With SevenNet-0 (machine-learned potential), we obtain for Ti₃Co₅Al₂ (space group P4/mmm, no. 123) a bulk modulus of 160 GPa. With GGA-PBEsol, we obtain for Pt₄ZnAl₃ (space group I4/mmm, no. 139) a bulk modulus of 205 GPa. With PET-MAD-S 1.6+D3(BJ) (machine-learned potential), we obtain for Hf2Zr3SSe9 (space group Cm) a bulk modulus of 35 GPa. Calculations on Y5Ir2O12 (space group C2/m) with SevenNet-0 (machine-learned potential) yield a bulk modulus of 132 GPa. With PET-OMAD-S (machine-learned potential), we obtain for Cd3Zn3S2Te2Se2 (space group Pm) a bulk modulus of 54 GPa. With GGA-PBEsol, we obtain for Hf6ReW2Pt3 (space group Cmmm) a bulk modulus of 200 GPa. With PET-MAD-S 1.6 (machine-learned potential), we obtain for Sn₃Ge₂Si₇ (space group Cm, no. 8) a bulk modulus of 69 GPa. Calculations on TiCuAu₈ (space group C2/m, no. 12) with EAM (force field) yield a bulk modulus of 155 GPa. With SevenNet-0 (machine-learned potential), we obtain for Cd₂ZnHg₅S₂Te₆ (space group Cm, no. 8) a bulk modulus of 34 GPa. Calculations on Ca₃La₆BC₂Sn₃ (space group C2/m, no. 12) with PET-OMAD-S (machine-learned potential) yield a bulk modulus of 52 GPa. Calculations on rock-salt germanium(II) selenide with DFT-LDA yield a bulk modulus of 73 GPa. When GeSe (Pnma) is measured, the bulk modulus is 37.9 GPa. With HSE, we obtain for Hf₃TiBi₂P₂ (space group P3m1, no. 156) a bulk modulus of 120 GPa. With rev-vdW-DF2, we obtain for Ca₂Pd₃Bi (space group R3̄m, no. 166) a bulk modulus of 79 GPa. With r²SCAN, we obtain for Al₅AsSe₄ (space group Immm, no. 71) a bulk modulus of 72 GPa. With GGA-PBEsol, we obtain for Rh₂Ga₅ (space group C2/c, no. 15) a bulk modulus of 118 GPa. Calculations on PtRhNiAl3 (space group I4/mmm) with r²SCAN yield a bulk modulus of 199 GPa.